Computed values

We ran CHGNet 0.3.0 (machine-learned potential) on zinc-blende AlAs (space group F-43m) (+1.6% biaxial strain in the (110) plane) and found that its mean atomic volume is 23.7 Å³/atom. In experiments on unstrained AlAs (F-43m), the volume is 22.67 Å³/atom (diffraction).
When SeI2 (space group P42/mnm) is calculated with DFT (LDA), the mean atomic volume is 38.4 Å³/atom.
When monoclinic Cu2H2OS (space group Pm) is calculated with DFT-PBE (remark: doubtful), the mean atomic volume is 11.7 Å³/atom.
We ran revPBE on hexagonal KGeAsBr2 (space group P-6m2) (at 1.5 gigapascals) and found that its mean atomic volume is 32.9 Å³/atom.
We ran DFT-r2SCAN on hexagonal PdPtAu2 intermetallic (space group P-6m2) and found that its mean atomic volume is 16.3 Å³/atom.
When rhombohedral Mn3Co3B4O12 (space group R3) is calculated with PBE+U, the mean atomic volume is 11.5 Å³/atom.
We ran PBE+D3(BJ) on Bi2Sr2MgCu2O8 (space group I4/mmm) (at 4.5 GPa) and found that its mean atomic volume is 13.2 Å³/atom.
When Ta3NbO10 (space group Pmm2) (+1.5% biaxial strain in the (001) plane) is calculated with PET-MAD-S 1.6 (machine-learned potential), the mean atomic volume is 12.7 Å³/atom.